Q: What does PBEsol give for V₃InC₂ (P6₃/mmc)?
A: The volume is 11.5 Å³/atom.

Task: estimate the PET-OMAD-S (machine-learned potential) result for Be₃MgTe₄ (P4̄3m).
Answer: volume 24.8 Å³/atom

Q: What does r2SCAN+D3(BJ) give for As4Se3 (R-3m) (at 4.5 GPa)?
A: The volume is 20.7 Å³/atom.

Q: What does HSE06 give for NbIr (P4/mmm) (-1% uniaxial strain along [100])?
A: The lowest optical phonon at the zone centre (negative if imaginary) is 151.2 cm⁻¹.

Q: What does OFR2 give for Hg3SnSeTe3 (P4/mmm)?
A: The density of states within about 0.2 eV of the Fermi level is 0.408 states/eV per atom.

Q: What does SG4 give for W₅Mo₃ (Pm)?
A: The density of states within about 0.2 eV of the Fermi level is 0.449 states/eV per atom.

Task: estimate the r2SCANh result for Cd3HgS2Se2 (R3m) (+3% biaxial strain in the (10-10) plane, other dimensions held).
Answer: computed band gap 0.97 eV

Task: estimate the PBEsol result for Nb₂ZnC (P6₃/mmc) (+1% biaxial strain in the (10-10) plane).
Answer: density of states within about 0.2 eV of the Fermi level 0.379 states/eV per atom, energy relative to the unstrained cell 2.823 meV/atom and mean in-plane stress, positive in tension 3.068 GPa

Task: estimate the LDA result for SiBiS₃ (P3̄1m) (remark: without LO-TO splitting).
Answer: highest zone-center phonon 583 cm-1

Task: estimate the LDA result for AgIn₂AsS₂ (I4̄m2) (at 2 GPa).
Answer: lowest optical phonon at the zone centre (negative if imaginary) 32.02 cm⁻¹

Task: estimate the BEEF-vdW result for Zr₂Ir₃In₂ (R3̄m).
Answer: computed band gap 0.00 eV

Task: estimate the HSE06 result for ScTaTi₂P₂ (I4mm) (remark: doubtful: it includes the strain energy of another functional's geometry).
Answer: formation energy -1.12 eV/atom

Task: estimate the SOGGA result for IrCu₃ (I4/mmm).
Answer: formation energy 0.17 eV/atom

Task: estimate the HSE06 result for Ba₄PoTe₃ (Pm3̄m) (+1.6% biaxial strain in the (001) plane).
Answer: computed band gap 2.28 eV

Task: estimate the r2SCAN result for NaAgAl2S4 (I-4).
Answer: computed smallest direct gap 3.199 eV

Q: What does AFQMC give for indium antimonate (P2₁/c)?
A: The cohesive energy is 4.434 eV/atom.

In experiments on YGa (Cmcm), the volume is 23.79 Å³/atom (diffraction).
Q: What does BEEF-vdW give for YGa (Cmcm)?
A: The volume is 24.1 Å³/atom.

Task: estimate the HSE06 result for Au₂CaSiS₄ (Pmn2₁) (remark: doubtful: it includes the strain energy of another functional's geometry).
Answer: formation energy -0.78 eV/atom

In experiments on unstrained AgGaTe2 (I-42d), the volume is 29.51 Å³/atom (diffraction).
Task: estimate the HSE06 result for silver gallium ditelluride (I4̄2d) (+1.5% biaxial strain in the (110) plane).
Answer: volume 31.5 Å³/atom

Q: What does LDA (VWN) give for HfPtPdCu (I-4m2)?
A: The density of states within about 0.2 eV of the Fermi level is 0.367 states/eV per atom and the mean Fermi velocity is 5.505 10⁵ m/s.

Q: What does rev-vdW-DF2 give for Cu₂PbTe₃ (Imm2)?
A: The density of states within about 0.2 eV of the Fermi level is 0.665 states/eV per atom.

Q: What does PBEsol give for La₃BiO₃ (C2/m)?
A: The formation energy is -2.81 eV/atom.

Q: What does PBEsol give for calcium monoaluminate (P2₁/m) (-0.8% biaxial strain in the (001) plane)?
A: The lowest optical phonon at the zone centre (negative if imaginary) is 157.1 cm⁻¹.

Task: estimate the HSE06 result for CaScLi₂Ga₂ (P3̄m1) (+4.5% biaxial strain in the (0001) plane) (remark: without LO-TO splitting).
Answer: highest zone-center phonon 341 cm-1

Task: estimate the PBEsol+SOC result for Hf₃Pd₂Zn (P4mm).
Answer: density of states within about 0.2 eV of the Fermi level 0.812 states/eV per atom

Task: estimate the PET-OMat-S (machine-learned potential) result for BeAl₂SiP₄ (I4̄2m).
Answer: volume 18.9 Å³/atom

Task: estimate the r2SCAN result for monoclinic hafnium(IV) oxide (+2.25% shear strain between [001] and [010]).
Answer: energy relative to the unstrained cell 1.841 meV/atom and shear stress 2.266 GPa

Task: estimate the SevenNet-0 (machine-learned potential) result for Ta₃PtN (Pm3̄m).
Answer: shear modulus (Hill average) 69.92 GPa, Young's modulus (Hill average) 192.2 GPa, elastic constant C11 401.7 GPa, elastic constant C12 180.7 GPa, elastic constant C44 51.03 GPa and Poisson's ratio (Hill average) 0.374

Task: estimate the PBEsol result for AgHg₂AlS₄ (I4̄2m).
Answer: computed band gap 0.49 eV

Task: estimate the PET-OMat-S (machine-learned potential) result for Ca2AuNi2 (Immm) (remark: without LO-TO splitting).
Answer: highest zone-center phonon 214 cm-1

Experimentally, BaMoO4 (I41/a) has an optical gap of 4.43 eV (at an unstated temperature, by optical absorption, on a single crystal).
Q: What does vdW-DF3-opt1 give for scheelite-type BaMoO4 (I41/a) (+0.75% biaxial strain in the (001) plane)?
A: The computed band gap is 3.99 eV.

Task: estimate the rVV10 result for CdGaAlSeS₂Te (P1).
Answer: hole mass (harmonic mean over directions) 0.348 m_e